Calculated properties

Compound & Space group & Functional & Remark & Result & experiment \\
\hline
chromium ruthenium oxide CrRuO4 & P2/c & r2SCAN+U & - & max. atomic moment 2.25 Bohr magnetons; magnetisation μ$_{0M}$ 0.00 T; energy advantage of parallel spin alignment over the best alternative arrangement -221 meV per magnetic atom & - \\
VRh & I4$_1$/amd & r2SCAN & the magnetic order is undecided & max. atomic moment 0.71 Bohr magnetons; magnetisation μ$_{0M}$ 0.00 T; Fermi-level spin polarization magnitude 0.00 %; energy advantage of parallel spin alignment over the best alternative arrangement -4 meV per magnetic atom & - \\
Cu$_6$Al$_2$CrTiO$_{10}$ & Cm & r2SCAN+U & the magnetic order is undecided & max. atomic moment 2.38 Bohr magnetons; magnetisation μ$_{0M}$ 0.11 T; energy advantage of parallel spin alignment over the best alternative arrangement -29.7 meV per magnetic atom & - \\
Sr$_2$LaCoO$_5$ & Ccce & r2SCAN+U & - & max. atomic moment 2.78 Bohr magnetons; magnetisation μ$_{0M}$ 0.00 T; energy advantage of parallel spin alignment over the best alternative arrangement -5 meV per magnetic atom & - \\
BiNi$_2$TiO$_6$ & P31c & r2SCAN+U+rVV10 & - & max. atomic moment 1.70 Bohr magnetons; magnetisation μ$_{0M}$ 0.00 T; energy advantage of parallel spin alignment over the best alternative arrangement -25.2 meV per magnetic atom & - \\
CuCd$_4$O$_5$ & C2/m & r2SCAN+U & - & max. atomic moment 0.60 Bohr magnetons; magnetisation μ$_{0M}$ 0.00 T; energy advantage of parallel spin alignment over the best alternative arrangement -127.8 meV per magnetic atom & - \\
Fe3Ti2N3 & I4/mmm & r2SCAN & - & max. atomic moment 3.08 Bohr magnetons; magnetisation μ$_{0M}$ 1.16 T; Fermi-level spin polarization magnitude 24 %; energy advantage of parallel spin alignment over the best alternative arrangement 11 meV per magnetic atom & - \\
NbCoOs & Imma & r2SCAN & - & max. atomic moment 1.65 Bohr magnetons; magnetisation μ$_{0M}$ 0.46 T; Fermi-level spin polarization magnitude 7 %; energy advantage of parallel spin alignment over the best alternative arrangement 40.9 meV per magnetic atom & - \\
ZnRh$_2$O$_5$ & Cc & r2SCAN & the magnetic order is undecided & max. atomic moment 0.40 Bohr magnetons; magnetisation μ$_{0M}$ 0.25 T; Fermi-level spin polarization magnitude 16 %; energy advantage of parallel spin alignment over the best alternative arrangement 2 meV per magnetic atom & - \\
NiCo$_3$S$_4$ & Pmn2$_1$ & r2SCAN+rVV10 & the magnetic order is undecided & max. atomic moment 2.12 Bohr magnetons; magnetisation μ$_{0M}$ 0.08 T; Fermi-level spin polarization magnitude 98 % & - \\
K2RuTaO6 & Cmmm & r2SCAN & - & max. atomic moment 1.28 Bohr magnetons; magnetisation μ$_{0M}$ 0.00 T; energy advantage of parallel spin alignment over the best alternative arrangement -291 meV per magnetic atom & - \\
lithium iron(III) pyrophosphate & P$\bar{1}$ & r2SCAN+U & - & max. atomic moment 3.50 Bohr magnetons; magnetisation μ$_{0M}$ 0.00 T; energy advantage of parallel spin alignment over the best alternative arrangement -3 meV per magnetic atom & LiFeP2O7 (P21): ordered moment 4.6 μB (for Fe, at 1.5 K) \\
La$_2$CdIn & Fm$\bar{3}$m & r2SCAN & - & max. atomic moment 0.20 Bohr magnetons; magnetisation μ$_{0M}$ 0.08 T; Fermi-level spin polarization magnitude 7 %; energy advantage of parallel spin alignment over the best alternative arrangement 10 meV per magnetic atom & - \\
MgNiZrO$_4$ & P2/c & r2SCAN+U & - & max. atomic moment 1.67 Bohr magnetons; magnetisation μ$_{0M}$ 0.00 T; energy advantage of parallel spin alignment over the best alternative arrangement -2 meV per magnetic atom & - \\
Cr$_5$C$_2$Se & P$\bar{1}$ & r2SCAN & - & max. atomic moment 3.11 Bohr magnetons; magnetisation μ$_{0M}$ 0.00 T; Fermi-level spin polarization magnitude 0.00 % & - \\
CaNiScO$_4$ & C2/c & r2SCAN+U & the magnetic order is undecided & max. atomic moment 0.86 Bohr magnetons; magnetisation μ$_{0M}$ 0.00 T; energy advantage of parallel spin alignment over the best alternative arrangement 0.0 meV per magnetic atom & - \\
Ti2IrO6 & P21/c & SCAN & - & max. atomic moment 0.30 Bohr magnetons; magnetisation μ$_{0M}$ 0.00 T; energy advantage of parallel spin alignment over the best alternative arrangement -25 meV per magnetic atom & - \\
Ni3Pd5 & Im-3m & r2SCAN & - & max. atomic moment 1.04 Bohr magnetons; magnetisation μ$_{0M}$ 0.46 T; Fermi-level spin polarization magnitude 78 %; energy advantage of parallel spin alignment over the best alternative arrangement 7 meV per magnetic atom & - \\
Co$_{10}$GeB$_3$ & Fm$\bar{3}$m & r2SCAN & - & max. atomic moment 1.65 Bohr magnetons; magnetisation μ$_{0M}$ 0.99 T; Fermi-level spin polarization magnitude 73 %; energy advantage of parallel spin alignment over the best alternative arrangement 54 meV per magnetic atom & - \\
Co$_2$FeRuS$_5$ & I$\bar{4}$ & r2SCAN+rVV10 & the magnetic order is undecided & max. atomic moment 2.92 Bohr magnetons; magnetisation μ$_{0M}$ 0.05 T & - \\
LiFeRh$_4$Al$_6$ & P$\bar{3}$m1 & r2SCAN & - & max. atomic moment 2.01 Bohr magnetons; magnetisation μ$_{0M}$ 0.00 T; Fermi-level spin polarization magnitude 0.00 %; energy advantage of parallel spin alignment over the best alternative arrangement -14 meV per magnetic atom & - \\
YMn2GaZr2N6 & Cm & r2SCAN & - & max. atomic moment 3.63 Bohr magnetons; magnetisation μ$_{0M}$ 0.00 T; energy advantage of parallel spin alignment over the best alternative arrangement -209 meV per magnetic atom & - \\
Mn2RuO6 & P42/mnm & r2SCAN & - & max. atomic moment 2.50 Bohr magnetons; magnetisation μ$_{0M}$ 0.54 T & - \\
Cu$_2$HgO$_3$ & C2/c & r2SCAN & - & max. atomic moment 0.60 Bohr magnetons; magnetisation μ$_{0M}$ 0.00 T; energy advantage of parallel spin alignment over the best alternative arrangement -41 meV per magnetic atom & - \\
BaCr$_4$O$_6$ & P4/mmm & r2SCAN & - & max. atomic moment 2.25 Bohr magnetons; magnetisation μ$_{0M}$ 0.00 T; Fermi-level spin polarization magnitude 0.00 %; energy advantage of parallel spin alignment over the best alternative arrangement -209 meV per magnetic atom & - \\
CaFeRuO$_4$ & P2$_1$/c & r2SCAN+U & the magnetic order is undecided & max. atomic moment 3.93 Bohr magnetons; energy advantage of parallel spin alignment over the best alternative arrangement -18 meV per magnetic atom & - \\
FeTaO4 & P21/c & r2SCAN+U+rVV10 & - & max. atomic moment 3.92 Bohr magnetons; magnetisation μ$_{0M}$ 0.00 T; energy advantage of parallel spin alignment over the best alternative arrangement -72 meV per magnetic atom & FeTaO4 (P42/mnm): ordered moment 2.96 μB (for Fe, 77 K) \\
Ni$_2$InAlO$_5$ & Cm & r2SCAN+U & - & max. atomic moment 1.71 Bohr magnetons; magnetisation μ$_{0M}$ 0.06 T; energy advantage of parallel spin alignment over the best alternative arrangement -50 meV per magnetic atom & - \\
Cr$_3$SnN & P$\bar{4}$m2 & r2SCAN & the magnetic order is undecided & max. atomic moment 2.69 Bohr magnetons; magnetisation μ$_{0M}$ 0.00 T; Fermi-level spin polarization magnitude 0.00 %; energy advantage of parallel spin alignment over the best alternative arrangement -129 meV per magnetic atom & - \\
NiZrO3 & Cmcm & r2SCAN+U & - & max. atomic moment 1.66 Bohr magnetons; magnetisation μ$_{0M}$ 0.00 T; energy advantage of parallel spin alignment over the best alternative arrangement -0.9 meV per magnetic atom & - \\
ScCr2Zn & P4/nmm & r2SCAN & - & max. atomic moment 2.94 Bohr magnetons; magnetisation μ$_{0M}$ 0.00 T; Fermi-level spin polarization magnitude 0.00 % & - \\
Ti$_5$Cr$_4$ & P$\bar{3}$m1 & r2SCAN & - & max. atomic moment 2.51 Bohr magnetons; magnetisation μ$_{0M}$ 0.00 T; Fermi-level spin polarization magnitude 0.00 %; energy advantage of parallel spin alignment over the best alternative arrangement -73 meV per magnetic atom & - \\